r2SCAN+U gives calcium metavanadate (C2/m, No. 12) a crystallographic density Dx of 3.10 g/cc and an energy relative to the most stable decomposition products of -11 meV per atom.

the study of adsorption in the RPA (on RPBE's orbitals and structures) gives the (010) surface of naldrettite (Pd2Sb) a RPA energy of CO bound to a single surface atom minus that at its lowest-energy other site of 0.04 eV.

r2SCAN+rVV10 predicts that Mg2GaPN4 (Pmn21, No. 31) has an enthalpy of formation of -1.03 eV/atom.

r²SCAN predicts that TcFe5Al4 (P4/mmm, No. 123) has a mean E_vac for a set of vacancies of 0.94 eV.

In the lab, HgF2 (Fm-3m) shows a bulk modulus of 94.4 GPa (powder, high-pressure X-ray diffraction). r²SCAN predicts that fluorite-type mercury(II) fluoride has a compression modulus of 105 GPa.

r²SCAN predicts that UMoC2 (Pnma) has a crystallographic density Dx of 11.72 g/cc, an energy relative to the most stable decomposition products of -113 meV per atom, a cohesive energy Ec of 6.96 eV/atom and a DOS at EF of 0.61 per eV per atom.

r²SCAN gives the (001) surface of NbMoNi6 (Pmm2) (no spin) a surface energy γ of 2.40 J/m².

HSE06 gives LaSc3Se6 (P21/m) a cell volume per atom of 24.1 Å³ per atom.

r²SCAN gives Ta2VB2 (P4/mbm) a cell volume per atom of 11.6 Å³ per atom.

a learned potential, on slabs that it relaxed and DFT didn't predicts that Ca2Bi2Se5 (Pnma, No. 62) has a mean surface energy γ of the equilibrium morphology (slabs relaxed by ML force field, not by DFT) of 0.41 J/m², an area fraction of the dominant facet family in the Wulff shape (MLIP-relaxed slabs, no DFT relaxation) of 52 %, an equilibrium crystal shape (ECS) flatness (slabs relaxed by ML potential, not DFT) of 1.21, an equilibrium crystal shape (ECS) elongation from MLFF-relaxed slabs without DFT relaxation of 1.017 and a sphericity of the equilibrium crystal shape from slabs relaxed with a machine-learning potential rather than DFT of 0.85.

the study of a defect (r2SCAN, against HSE06's band edges) predicts that As-site Ge in Be2Si2AsP3 (C2, No. 5) has a formation energy of the defect with the Fermi level at mid-gap, under growth conditions that favour it of 1.14 eV and a formation energy of the defect on its preferred site (Fermi level at midgap, most favourable chemical potentials) of 1.14 eV.

r²SCAN gives Hf2CoSi2 (C2/m, No. 12) a maximum atomic magnetic moment μ_max of 0.81 μ_B, a magnetisation μ0M of 0.00 T, an abs(P(EF)) of 0.00 % and an energy by which FM order is favored over the best competing order of -11 meV per magnetic atom.